Calculated properties

Task: estimate the r²SCAN result for the (110) surface of B2 CoAl (space group Pm-3m) (10.0 Å film).
Answer: electronic density of states near the Fermi level (within about 0.2 eV) 0.525 states/eV per atom

Q: What does PBEsol give for a (010) slab of orthorhombic ZrGe2 (zirconium germanide) (space group Cmcm, #63) (t_film = 22.3 Å)?
A: The electronic density of states near the Fermi level (within about 0.2 eV) is 0.298 states/eV per atom.

Task: estimate the PBE+D3(BJ)+SOC result for a (0001) film of Bi (about 8 Å thick).
Answer: electronic density of states near the Fermi level (within about 0.2 eV) 0.165 states/eV per atom

Task: estimate the PBE result for Mn2NbVO7 (space group Cm) (remark: doubtful: it includes the strain energy of another functional's geometry).
Answer: formation energy from the elements -2.11 eV atom⁻¹

Task: estimate the r²SCAN result for a neutral S-site vacancy (site 4 of 5) in monoclinic CdMg4S5 (cadmium magnesium sulfide) (space group Cm, #8) (30-atom host supercell).
Answer: mean radial displacement of the defect's first coordination shell (positive outward) -0.256 angstrom and greatest distance moved by any host atom 0.799 angstrom

Q: What does PBE+D3 give for calcite CaCO3 (space group R-3c)?
A: The mean atomic volume is 12.5 Å3/atom.
In the lab, it shows a volume of 12.25 Å³/atom (297 K, diffraction).

Task: estimate the rSCAN result for a neutral Ca-on-Li antisite in Li2CaSiO4 (space group I-42m) (32-atom cell, from the pure elements) (remark: doubtful: it includes the strain energy of another functional's geometry).
Answer: ΔE_f 3.53 eV

Q: What does LDA give for triclinic SnWMoTiS8 (space group P-1, #2) (remark: doubtful: it includes the strain energy of another functional's geometry)?
A: The formation energy from the elements is -0.81 eV atom⁻¹.

Q: What does PBE give for Cs2ZnCdCl3Br3 (space group P3m1)?
A: The energy of mixing ΔE_mix (reference states: Cs2Cd2Cl3Br3 and Cs2Zn2Cl3Br3, both in space group P-6m2) is 3.013 meV atom⁻¹.

Q: What does PBE give for a neutral H interstitial in GeSi2 (space group Imm2) (30-atom cell, Si-rich) (remark: doubtful: it includes the strain energy of another functional's geometry)?
A: The ΔE_f is 1.59 eV.

Q: What does LDA give for a H-for-O substitution (site 5 of 7) in orthorhombic Re3MoO12 (rhenium molybdenum oxide) (space group Cmmm, #65) (x_H = 4.17%) (remark: doubtful)?
A: The electronic density of states near the Fermi level (within about 0.4 eV) is 0.224 states/eV per atom.

Task: estimate the PBE result for trigonal NbMoN2 (niobium molybdenum nitride) (space group P3m1, #156).
Answer: lowest optical phonon frequency at Γ (imaginary shown as negative) 129.0 cm-1

Q: What does PBEsol give for a neutral N vacancy (site 3 of 4) in GeSi2N4 (space group P21/m) (28-atom cell, from the pure elements) (remark: doubtful)?
A: The ΔE_f is 4.66 eV.

Q: What does PBEsol+D3(BJ) give for the (0001) surface of corundum-type In2O3 (space group R-3c) (12.1 Å film) (remark: doubtful: it includes the strain energy of another functional's geometry)?
A: The surface energy per unit area is 1.54 J/m^2.

Q: What does PBEsol give for the (110) surface of WMoN2 (space group Pmm2) (7.0 Å film)?
A: The E_vac − E_F is 3.89 eV.

Task: estimate the PBEsol result for a W-for-Hf substitution (site 2 of 3) in hexagonal Hf-Zr compound Hf5Zr (space group P-6m2, #187) (site fraction 1/20).
Answer: substitution energy E_sub 1.37 eV

Task: estimate the HSE06@PBE result for the (11-20) surface of AlBN2 (space group P3m1) (10.0 Å film).
Answer: VBM depth below vacuum 5.87 eV

Q: What does PBE give for a (010) slab of monoclinic NbTaCN (space group Cm, #8) (t_film = 4.5 Å)?
A: The E_vac − E_F is 4.07 eV.

Q: What does PBEsol give for a (111) slab of cubic Cr (space group Im-3m, #229) (t_film = 6.5 Å)?
A: The surface energy per unit area is 4.01 J/m^2.
As measured, Cr (Im-3m) has a mean surface energy of 2.3 J/m² (at the melting point).

Q: What does PBE give for rhombohedral ZnK4AsP (space group R3m, #160)?
A: The formation energy from the elements is -0.44 eV atom⁻¹.

Task: estimate the PET-MAD-S 1.6 (machine-learned potential) result for a neutral S-site vacancy in monoclinic Pt2SSe3 (space group Pm, #6) (pure-element reservoirs, 24-atom supercell) (remark: doubtful: it includes the strain energy of another functional's geometry).
Answer: ΔE_f 1.86 eV

Task: estimate the WC result for a neutral Cu interstitial in Hf3Si3N8 (space group R3) (28-atom cell, from the pure elements) (remark: doubtful: it includes the strain energy of another functional's geometry).
Answer: ΔE_f 3.52 eV

Q: What does PBE+D3(BJ) give for trigonal Hf3Sn3S6TeSe5 (space group P31m, #157)?
A: The mean atomic volume is 24.2 Å3/atom.

Q: What does PBEsol give for a (11-20) slab of rhombohedral MgZnS2 (magnesium zinc sulfide) (space group R3m, #160) (t_film = 7.8 Å)?
A: The theoretical min. direct gap is 2.832 eV.

Q: What does PBEsol give for a neutral B-site vacancy in Cr23C6-type Co23B6 (29-atom host supercell)?
A: The electronic density of states near the Fermi level (within about 0.4 eV) is 1.132 states/eV per atom, the DOS spin polarization near E_F is -56.33 %, the total spin magnetic moment of the cell is 29.26 Bohr magnetons and the highest spin moment of any atom is 1.872 Bohr magnetons.

Task: estimate the r2SCAN+D3(BJ) result for a (11-20) slab of rhombohedral LiSbO3 (space group R-3, #148) (t_film = 7.8 Å).
Answer: surface energy per unit area 1.65 J/m^2

Task: estimate the PBE result for Rh2GeSi (space group Pmn21).
Answer: lowest optical phonon frequency at Γ (imaginary shown as negative) 96.50 cm-1

Q: What does LDA give for the (100) surface of InScO3 (space group C2/m) (17.2 Å film)?
A: The CBM depth below vacuum is 4.32 eV.

Task: estimate the PBEsol+U result for a Pb-for-In substitution in 2H-InCuO2 (space group P63/mmc, #194) (site fraction 1/8).
Answer: theoretical energy separation between the highest filled and lowest empty states 0.000 eV

Q: What does PBE give for a (010) slab of orthorhombic Nb-W-Mo compound NbW2Mo (space group Cmm2, #35) (t_film = 9.0 Å)?
A: The E_vac − E_F is 4.60 eV.

Q: What does PET-OMAD-S (machine-learned potential) give for a (100) slab of orthorhombic AlGaN2 (aluminum gallium nitride) (space group Pca21, #29) (t_film = 5.5 Å)?
A: The surface energy per unit area is 1.84 J/m^2.

Task: estimate the PBE result for NiSbS (space group P213).
Answer: cell parameter a 5.956 angstrom
When NiSbS (P213) is measured, a = 5.91 Å (ullmannite, X-ray diffraction).